DFT results

crystal  symmetry  system  theory  remark  result  measured
RuIrO3  R3c, rhombohedral  -  DFT-PBE  -  formation energy -0.51 eV per atom  -
Fe2ZnHgSb4  P-3m1, trigonal  -  DFT-PBE  -  average DOS within approximately ±0.4 eV of the Fermi level 0.787 states/eV per atom; spin polarisation near the Fermi level -48.50 %; maximum site-projected spin moment 1.295 Bohr magnetons  -
GeSc2Se2Te2  R-3m, rhombohedral  -  rVV10  -  formation energy -0.31 eV per atom  -
ordered InSe0.75S0.25  P3m1, trigonal  -  r2SCAN+D3(BJ)  -  calculated lowest direct bandgap 0.782 eV  -
BN  Fmm2, orthorhombic  ε_biax = -0.75% in the (010) plane  DFT-PBE  -  calculated lowest direct bandgap 4.553 eV  BN (hexagonal (layered), P63/mmc): smallest direct gap = 6.42 eV (film, 300 K, photocurrent excitation spectroscopy)
NbP  I41md  -  PET-OMAD-S (machine-learned potential)  -  cell volume per atom 15.6 A^3/atom  -
AgPbSn  Fmmm, orthorhombic  -  DFT-PBEsol  -  cell volume per atom 24.0 A^3/atom  -
SbB7N8  Cm, monoclinic  -  PBE+D3(BJ)  -  cell parameter a 16.65 Å; b lattice parameter 2.559 Å; unit cell dimension c 8.739 Å; theoretical density 2.824 g cm⁻³; mean nearest-neighbour (NN) spacing 1.488 Å; angle β between the conventional lattice vectors a and c 102.1 °  -
CsTe2O6  R-3m  -  MACE-MPA-0 (machine-learned potential)  doubtful  modulus of rigidity (Hill average) 46.08 GPa; isotropic Young's modulus in the Voigt–Reuss–Hill (VRH) scheme 121.0 GPa; single-crystal elastic constant C11 168.0 GPa; single-crystal elastic constant C12 76.87 GPa; single-crystal elastic constant C13 78.05 GPa; single-crystal elastic constant C33 166.6 GPa  -
WC-type MoN  -  -  DFT-r2SCAN  -  average DOS within approximately ±0.2 eV of the Fermi level 0.532 states/eV per atom; ⟨v_F⟩ 6.461 10⁵ m/s; modulus of rigidity (Hill average) 178.5 GPa; isotropic Young's modulus in the Voigt–Reuss–Hill (VRH) scheme 461.4 GPa; single-crystal elastic constant C11 634.6 GPa; single-crystal elastic constant C12 185.6 GPa  MoN (P63mc): shear modulus = 190 GPa (ultrasonic sound velocities)
NaYAsBr  P4/mmm, tetragonal  -3% biaxial strain parallel to (001), zero out-of-plane strain  CHGNet 0.3.0 (machine-learned potential)  -  E_strained − E_unstrained 19.59 meV atom⁻¹; mean in-plane stress (negative in compression) -4.528 GPa  -
AlTaS4  I41md, tetragonal  -  DFT (LDA)  doubtful: it includes the strain energy of another functional's geometry  formation energy -0.98 eV per atom  -
wurtzite InSb  -  ε_biax = -1.5% in the (0001) plane  r2SCAN+rVV10  -  lowest optical phonon frequency at Γ (imaginary shown as negative) 32.64 cm-1  -
TiO2  P6222, hexagonal  ε_biax = -2% in the (10-10) plane  optB88-vdW  -  effective mass of electrons 1.22 m_0  unstrained TiO2 (anatase, I41/amd): electron mass = 1 m_e (approximate)
TlBiO3  Pbcm, orthorhombic  -  DFT-r2SCAN  -  formation energy -0.68 eV per atom  -
Co5Ni2SiGe3  P-6m2, hexagonal  -  WC  -  net magnetic moment μ 0.20 Bohr magnetons per atom  -
K2CuGaH6  Fm-3m, cubic  under an applied pressure of 3 GPa  DFT-PBEsol  -  cell volume per atom 10.1 A^3/atom  -
γ-TiAl  P4/mmm  at 9 GPa  SCAN  doubtful: differences from other cells or methods may come from unequal k-meshes, smearings or other settings  lowest optical phonon frequency at Γ (imaginary shown as negative) 288.7 cm-1  -
ZrTi5N6  C2/m  -  AM05  -  cell volume per atom 9.8 A^3/atom  -
AuCrS2  P-3m1, trigonal  in the AuCrSe2 lattice  r2SCAN+rVV10  -  net magnetic moment μ 0.75 Bohr magnetons per atom  -
ordered Al3Si0.5Ge0.5  P-6m2, hexagonal  +1.5% uniaxial strain parallel to [1-100]  DFT-PBE  -  σ_uniaxial (tensile > 0) 1.068 GPa  -
VS2  -  sheet, in-plane strain: +3%, biaxial  DFT-HSE06  -  net magnetic moment μ 0.33 Bohr magnetons per atom  -
ordered Cd0.5Zn0.5Te  P3m1, trigonal  uniaxial [1-100] strain of +1.6%, laterally clamped  DFT-PBEsol  -  effective mass of electrons 0.07 m_0  -
ScAlSb2  P3m1, trigonal  under an applied pressure of 4 GPa  DFT-PBEsol  -  calculated energy band gap 0.87 eV  -